Benchmark for C16H26O2S2 (P-1)

### Volume
| source | value | notes |
|---|---|---|
| r2SCAN+rVV10 | 8.6 Å³/atom | calculated |
| lab | 9.39 Å³/atom | 293 K, diffraction |